Calculated properties

Q: What does DFT (PBEsol) give for hexagonal MgZn intermetallic (space group P-6m2) (+0.75% isotropic strain within the (0001) plane)?
A: The cell volume per atom is 18 Å3/atom.

Task: estimate the vdW-DF-C09 result for rhombohedral tungsten carbide (WC) (space group R3m) (-3.6% isotropic strain within the (0001) plane).
Answer: cell volume per atom 10 Å3/atom
In the lab, unstrained WC (P-6m2) shows a volume of 10.38 Å³/atom (300 K, diffraction).

Q: What does EAM (force field) give for Fe3Ni5Pt8 (space group Amm2)?
A: The cell volume per atom is 13 Å3/atom.

Q: What does PET-OMat-S (machine-learned potential) give for monoclinic C$_2$CsLuO$_6$ (space group C2/c)?
A: The cell volume per atom is 16 Å3/atom.

Task: estimate the DFT (PBE) result for monoclinic CrFeHfSn$_2$ intermetallic (space group P2$_1$/c).
Answer: total magnetic moment per atom 0.0 μB/atom

Task: estimate the DFT (PBEsol) result for infinite-layer CaCuO$_2$.
Answer: single-crystal elastic constant C13 34.29 GPa, single-crystal elastic constant C33 192.6 GPa, single-crystal elastic constant C44 39.17 GPa, ν$_H$ 0.276, speed of sound (longitudinal, polycrystalline) 6.873 km s⁻¹ and polycrystalline transverse sound velocity 3.823 km s⁻¹

Task: estimate the MACE-MPA-0 (machine-learned potential) result for Fe2SeS (space group Pmc21).
Answer: polycrystalline shear modulus in the Voigt-Reuss-Hill approximation 36.33 GPa and polycrystalline Young's modulus (Hill) 89.69 GPa

Task: estimate the DFT (r2SCAN) result for orthorhombic lead zirconium tin oxide (Pb$_2$ZrSnO$_6$) (space group Amm2).
Answer: electron band mass 0.33 m_0

Q: What does MACE-MPA-0 (machine-learned potential) give for hexagonal Be$_2$TaVGa$_2$ intermetallic (space group P-6m2)?
A: The single-crystal elastic constant C44 is 141.7 GPa, the ν$_H$ is 0.237, the speed of sound (longitudinal, polycrystalline) is 5.898 km s⁻¹, the polycrystalline transverse sound velocity is 3.464 km s⁻¹ and the Debye temperature from elastic constants is 489.6 K.

Q: What does Stillinger-Weber (force field) give for trigonal cadmium zinc sulfide (Cd$_3$Zn$_5$S$_8$) (space group P3m1)?
A: The single-crystal elastic constant C44 is 28.60 GPa.

Q: What does PBE0 give for tetragonal scandium indium nitride (Sc$_3$In$_2$N$_5$) (space group I4/mmm) (-3% biaxial strain parallel to (001), zero out-of-plane strain)?
A: The calculated E$_g$^dir is 2.019 eV.

Task: estimate the optB88-vdW result for trigonal Se (space group P3$_2$21) (-1% uniaxial deformation along [0001]).
Answer: calculated VBM–CBM gap 0.7 eV
As measured, unstrained Se (P3121) has a band gap of 1.8 eV (298 K).

Task: estimate the PBE+D2 result for rock-salt GaN.
Answer: cell volume per atom 10 Å3/atom
Measurements on GaN (P63mc) find a volume of 11.52 Å³/atom (diffraction).

Task: estimate the PET-MAD-S 1.6 (machine-learned potential) result for tetragonal yttrium scandium gallium nitride (YSc$_2$GaN$_4$) (space group I-4m2) (remark: without LO-TO splitting).
Answer: ω$_{max}$(Γ) 598 cm⁻¹

Task: estimate the DFT (PBEsol) result for orthorhombic As$_3$Ga$_4$P (space group Pmm2).
Answer: lowest zone-centre optic mode frequency (negative when imaginary) 72.03 cm⁻¹

Q: What does SevenNet-l3i5 (machine-learned potential) give for rhombohedral Fe$_4$Co$_3$ intermetallic (space group R3)?
A: The formation energy is -0.1 eV atom⁻¹.

Q: What does DFT (PBEsol) give for HfTiB2 (space group Pmc21)?
A: The lattice parameter a is 3.122 angstrom, the b lattice parameter is 4.737 angstrom, the c-axis lattice parameter is 6.281 angstrom, the density is 8.866 g/cm³, the mean NN distance is 2.117 angstrom and the min. Hf–1NN distance is 2.446 angstrom.

Q: What does DFT-LDA give for tetragonal cadmium lead copper oxide (CdPb$_3$Cu$_2$O$_6$) (space group P4mm) (lattice fixed to that of CdSn$_3$Cu$_2$O$_6$) (remark: doubtful)?
A: The largest atomic spin magnetic moment is 0.001 Bohr magnetons.

Task: estimate the MACE-MPA-0 (machine-learned potential) result for monoclinic PtCuAl$_2$ intermetallic (space group P2/m).
Answer: lowest zone-centre optic mode frequency (negative when imaginary) 77.28 cm⁻¹

Q: What does DFT (PBEsol) give for hexagonal zirconium iron telluride (Zr$_6$FeTe$_2$) (space group P-62m)?
A: The lattice parameter a is 7.738 angstrom, the c-axis lattice parameter is 3.558 angstrom, the density is 7.725 g/cm³, the mean NN distance is 2.781 angstrom, the min. Te–1NN distance is 2.952 angstrom and the maximum first-shell bond length around tellurium is 3.011 angstrom.
In the lab, it shows a = 7.752, c = 3.626 Å (single crystal, single-crystal diffraction).

Q: What does DFT (PBEsol) give for B1 HfN?
A: The electronic density of states near the Fermi level (within about 0.2 eV) is 0.308 states/eV per atom and the mean carrier speed at the Fermi energy is 10.81 10⁵ m/s.

Q: What does PBE+D3(BJ) give for hexagonal STeW (space group P-6m2) (external pressure of 1.5 GPa) (remark: doubtful: the gap is so narrow that the bands may be crossed or inverted)?
A: The calculated E$_g$^dir is 0.260 eV.

Task: estimate the DFT (PBE) result for Sc (space group R-3m).
Answer: calculated VBM–CBM gap 0.0 eV
In experiments on Sc (phase not stated), the band gap is 0 eV (metallic, no gap).

Q: What does DFT (PBE) give for HfVN2 (space group P4/mmm) (remark: not the ground state; without LO-TO splitting)?
A: The ω$_{max}$(Γ) is 538 cm⁻¹.

Q: What does DFT-LDA give for orthorhombic Ge$_7$Si (space group Amm2)?
A: The cell volume per atom is 22 Å3/atom.

Task: estimate the HSE06@PBE result for monoclinic hafnium zirconium oxide (HfZrO$_4$) (space group Pc) (-1.5% isotropic strain within the (001) plane).
Answer: calculated E$_g$^dir 6.186 eV

Task: estimate the SCAN result for tetragonal TlGaBi$_2$ intermetallic (space group P4/mmm) (lattice fixed to that of TlInBi$_2$) (remark: doubtful).
Answer: mean carrier speed at the Fermi energy 6.503 10⁵ m/s

Task: estimate the vdW-DF-C09 result for tetragonal ruthenium tungsten oxide (RuWO$_5$) (space group I4mm).
Answer: total magnetic moment per atom 0.0 μB/atom

Q: What does optB88-vdW give for hexagonal tantalum rhenium sulfide (TaReS$_4$) (space group P-6m2) (external pressure of 6 GPa)?
A: The calculated VBM–CBM gap is 0.0 eV.

Task: estimate the GW (G₀W₀@PBE) result for trigonal C$_6$GeSi$_5$ (space group P3m1).
Answer: calculated E$_g$^dir 4.016 eV

Q: What does PET-OMat-S (machine-learned potential) give for cubic IrIn intermetallic (space group Pm-3m) (+1% isotropic strain within the (001) plane)?
A: The lowest zone-centre optic mode frequency (negative when imaginary) is 149.0 cm⁻¹.

Task: estimate the DFT (PBE) result for tetragonal lanthanum palladium silicide (LaPd$_2$Si$_2$) (space group I4/mmm) (+1.5% biaxial strain parallel to (001), zero out-of-plane strain).
Answer: mean NN distance 2.650 angstrom, min. Si–1NN distance 2.438 angstrom and maximum first-shell bond length around silicon 2.529 angstrom